Calculated properties

The (11-20) surface of TaWN2 (space group P3m1) (4.5 Å film) was studied in DFT (LDA), where its density of states within about 0.2 eV of the Fermi energy equals 0.362 states/eV per atom. A neutral v_Au center in AuPd2 (space group Immm, No. 71) (simulation box of 27 atoms) was studied in DFT-r2SCAN (remark: doubtful), where its density of states within about 0.4 eV of the Fermi energy equals 1.036 states/eV per atom. A neutral v_Ga center (site 3 of 3) in AlAs5Ga3In (space group Cm, No. 8) (simulation box of 30 atoms) was studied in vdW-DF-cx (remark: doubtful), where its cell spin magnetic moment equals 0.997 μB. Within DFT-r2SCAN, the (100) face of GeMn2Si (space group P21, No. 4) (slab thickness = 9.2 Å) is found to have a magnetic moment of 1.24 Bohr magnetons per atom. In the lab, bulk Li2ZrO3 (C2/c) shows a smallest direct gap of 5.5 eV (powder, UV-vis diffuse reflectance). Within HSE06@PBE, the (010) face of monoclinic lithium zirconium oxide (slab thickness = 4.5 Å) is found to have a calculated minimum direct energy gap of 3.637 eV. Within PBE+D3(BJ), a neutral Se_i center in Ga4SSe3 (space group Imm2, No. 44) (simulation box of 32 atoms) (remark: doubtful: the cells may differ in a second way, such as a distortion that only some of them made, so their differences needn't come from the stated change) is found to have a calculated maximum gap around the Fermi energy of 0.872 eV and a calculated energy separation between the highest filled and lowest empty states of 0.872 eV. Within DFT-PBEsol, Fe substituting for Al in B2 IrAl (space group Pm-3m) (1 in 16) is found to have a lattice parameter a of 2.989 Å, a mean dopant-site bond length (CN = 8) of 2.597 Å and an atomic volume change ΔΩ/Ω0 of -0.103 %. The (0001) face of β-tritin tetranitride (space group P63/m, No. 176) (slab thickness = 8.7 Å) was studied in DFT (LDA) (remark: doubtful: it includes the strain energy of another functional's geometry), where its surface formation energy equals 1.87 J/m².